According to r²SCAN+rVV10, AuCu7O4 in P2/m has a V/N of 13.3 Å^3/atom.
At the DFT (PBEsol) level, Hf2CSi in Imm2 shows a V/N of 14.3 Å^3/atom.
According to DFT (PBEsol), Ni2PtSi4Zr in Pm has a V/N of 14.0 Å^3/atom.
According to SevenNet-0 (machine-learned potential), AuCuSe4V2 in P-6m2 (15 GPa) has a V/N of 15.6 Å^3/atom.
At the r2SCAN meta-GGA level, Ag3CuIn4 in Pmm2 (-0.75% equibiaxial strain in (001)) shows a V/N of 20.3 Å^3/atom.
At the PBE+D3(BJ) level, Se4SnTi in P3m1 shows a V/N of 23.5 Å^3/atom.
At the PET-MAD-S 1.6 (machine-learned potential) level, ordered Ta0.6Nb0.4C in R-3m shows a V/N of 11.2 Å^3/atom.
According to EAM (force field), Au2CoCu in C2/m (-1% equibiaxial strain in (100)) has a V/N of 14.2 Å^3/atom.
According to DFT (PBE), NaReO4 in I41/a has a V/N of 14.9 Å^3/atom.
According to MACE-MPA-0 (machine-learned potential), Hg6S5Se in P3m1 has a V/N of 27.8 Å^3/atom.
At the CHGNet 0.3.0 (machine-learned potential) level, B20 CrSi ([111] axis strained uniaxially by +0.5%) shows a V/N of 12.1 Å^3/atom. Experimentally, unstrained CrSi (P213) has a volume of 12.33 Å³/atom (diffraction).
According to DFT-LDA, chalcopyrite CuInSe2 in I-42d (at 2 GPa) has a V/N of 23.0 Å^3/atom. Experiment gives CuInSe2 (I-42d) at ambient pressure a volume of 24.24 Å³/atom (diffraction).